First-principles data

At the r2SCAN+rVV10 level, downeyite (SeO2) shows a volume of 14.5 Å³ per atom. Experiment gives SeO2 (P42/mbc) a volume of 14.58 Å³/atom (139 K, diffraction).

At the r²SCAN level, monoclinic Ta3C in P2_1/m shows a volume of 14.9 Å³ per atom.

At the r2SCAN+rVV10 level, monoclinic Sc2Si5Sb3 in P2_1/m shows a volume of 23.7 Å³ per atom.

According to r2SCAN+rVV10, Cr2MnAs2 in C2/m has a volume of 16.1 Å³ per atom.

At the r²SCAN level, cubic RuCuZn2 in Fm-3m shows a volume of 12.9 Å³ per atom.

According to r²SCAN, orthorhombic Sr2GeO3 in Pbca has a volume of 17.0 Å³ per atom.

At the r²SCAN level, hexagonal Mn2AlGe2 in P6_3/mmc shows a volume of 15.4 Å³ per atom.

According to r²SCAN, rhombohedral AlF in R-3 has a volume of 13.0 Å³ per atom.

At the r²SCAN level, orthorhombic LaGaHf2O6 in Pmc2_1 shows a volume of 13.6 Å³ per atom.

At the r²SCAN level, rhombohedral Mn3Ir25 in R3 shows a volume of 14.1 Å³ per atom.

According to r²SCAN, triclinic Cr4Si3 in P-1 has a volume of 12.3 Å³ per atom.

At the r2SCAN+rVV10 level, TiRu2O7 in P42/mnm shows a volume of 10.9 Å³ per atom.

According to r2SCAN+rVV10, hexagonal NbPd3Te3 in P6_3/mcm has a volume of 22.8 Å³ per atom.

According to r²SCAN, orthorhombic Ta3B in Pmmn has a volume of 14.7 Å³ per atom.

At the r2SCAN+rVV10 level, monoclinic TiTeF8 in P2_1/c shows a volume of 15.2 Å³ per atom.

According to r²SCAN, orthorhombic PtSc2ZrO6 in Cmmm has a volume of 12.0 Å³ per atom.

At the r2SCAN+U+rVV10 level, orthorhombic Sn3VO5 in Pmmn shows a volume of 14.8 Å³ per atom.

According to r²SCAN, rhombohedral NaNbO3 in R3c has a volume of 12.0 Å³ per atom. Experiment gives it a volume of 11.93 Å³/atom (84 K, diffraction).

At the r²SCAN level, monoclinic Zn2WO5 in C2/c shows a volume of 13.1 Å³ per atom.

According to r²SCAN, Ni6Ga3GeAs2 in Pmn21 has a volume of 13.3 Å³ per atom.

According to r2SCAN+U, monoclinic ordered LaIn0.5Ga0.5O3 in P2_1/c (spin polarization neglected) has a volume of 13.0 Å³ per atom.

According to r²SCAN, hexagonal YTa3N6 in P6_3/m has a volume of 12.4 Å³ per atom.

According to r2SCAN+rVV10, monoclinic AgSbTe in P2/c has a volume of 30.5 Å³ per atom.

According to r2SCAN+rVV10, Pt2Ga2Te5 in P3m1 has a volume of 26.2 Å³ per atom.

At the r2SCAN+rVV10 level, triclinic K2NiC25N(PF6)F4 in P1 shows a volume of 12.8 Å³ per atom.

At the r2SCAN+U level, trigonal NiIn2GeO6 in P-3c1 shows a volume of 13.0 Å³ per atom.

According to r²SCAN, monoclinic Mg2Cr5C3 in P2_1/m has a volume of 11.7 Å³ per atom.

According to r2SCAN+U, Li2CoO2 in P-3m1 has a volume of 8.6 Å³ per atom.

At the r2SCAN+rVV10 level, rhombohedral ScSn2Bi3 in R3m shows a volume of 32.9 Å³ per atom.

At the r2SCAN+U level, monoclinic La2TbTiO6 in P2_1/c shows a volume of 14.1 Å³ per atom.

At the r²SCAN level, CaAl2TaS6 in P1 shows a volume of 22.7 Å³ per atom.

According to r2SCAN+U, Mo2O5 in Pc has a volume of 17.6 Å³ per atom.